Experimentally, unstrained CaO (Fm-3m) has a smallest direct gap of 7.08 eV (assigned to Γ though others put the least direct gap at X, at an unstated temperature). Calculations on rock-salt CaO (Fm-3m) (-3% biaxial strain in the (111) plane, other dimensions held) with DD-RSH-CAM yield a calculated smallest direct gap of 7.324 eV.

Calculations on CsKH2S2 (Pm) ((100) in-plane biaxial strain of -2%) with GW (G₀W₀@HSE06) yield a calculated smallest direct gap of 5.801 eV.

Calculations on CaMgO2 (P4/nmm) with HSE06 yield a calculated smallest direct gap of 4.599 eV.

With GW (G₀W₀@HSE06), we obtain for rhombohedral Al4C3 a calculated smallest direct gap of 3.038 eV.

With B3LYP+SOC, we obtain for ordered Ge0.625Si0.375 (Cm) ((010) in-plane biaxial strain of +1%) a calculated smallest direct gap of 1.338 eV, an energy difference ΔE with respect to the unstrained lattice of 2.444 meV/atom and a mean in-plane normal stress in the tension-positive convention of 1.704 GPa.

Experimentally, ZnAs2 (P21/c) has a band gap of 0.9 eV (298 K). Calculations on ZnAs2 (I4122) with HSE06 yield a calculated smallest direct gap of 1.521 eV.

Calculations on SrSnF6 (P312) with HSE06 yield a calculated smallest direct gap of 8.050 eV.

Experimentally, GeO2 (P42/mnm) has a band gap of 4.68 eV (rutile). With TPSSh, we obtain for tetragonal GeO2 a calculated smallest direct gap of 3.029 eV.

With PBEsol, we obtain for CsPS2 (R-3m) a calculated smallest direct gap of 1.388 eV.

Calculations on AlB4N5 (R3m) (at a pressure of 15 GPa) with HSE06 yield a calculated smallest direct gap of 5.443 eV.

With PBEsol0, we obtain for Mg3ZnO4 (P3m1) (+1% uniaxial strain along [0001]) a calculated smallest direct gap of 4.425 eV.

With r²SCAN, we obtain for Cd2SnSiP4 (I-4) (in the unit cell of Hg2SnSiP4) a calculated smallest direct gap of 1.607 eV.

Calculations on Cu2CdSiSTe2Se (Cm) with GW (G₀W₀@HSE06) yield a calculated smallest direct gap of 1.290 eV.

With HSE06, we obtain for CaLa2SnO6 (R3) a calculated smallest direct gap of 5.806 eV.

Experiment gives unstrained SiO2 (P42/mnm) an optical gap of 8.75 eV (single crystal, 290 K, optical absorption threshold). Calculations on SiO2 (C2221) (strained +3.6% in shear between [100] and [010]) with HSE06 yield a calculated smallest direct gap of 7.516 eV.

Calculations on YAuSe2 (R-3m) with DD-r²SCANH yield a calculated smallest direct gap of 3.501 eV.

Calculations on 2H-WTe2 with evGW0@r²SCAN yield a calculated smallest direct gap of 1.384 eV.

Calculations on ordered Mg0.5Hg0.5Se (P3m1) with DD-RSH-CAM yield a calculated smallest direct gap of 1.321 eV.

With HSE06, we obtain for Sr4CdHgAs4 (Cm) ((001) in-plane biaxial strain of -0.5%) a calculated smallest direct gap of 0.869 eV, an energy difference ΔE with respect to the unstrained lattice of 0.397 meV/atom and a mean in-plane normal stress in the tension-positive convention of -0.442 GPa.

With DD-r²SCANH, we obtain for RbKBaSrI6 (R3) a calculated smallest direct gap of 6.597 eV.

With HSE06, we obtain for MgSn2Se3 (P-3m1) a calculated smallest direct gap of 0.322 eV.

With HSE06, we obtain for AgCdAlTe3 (Cm) a calculated smallest direct gap of 1.306 eV.

With HSE06, we obtain for MgCu2SiSeTe3 (Cm) a calculated smallest direct gap of 1.654 eV.

With rSCAN, we obtain for Hf3S4Se2 (P3m1) a calculated smallest direct gap of 1.707 eV.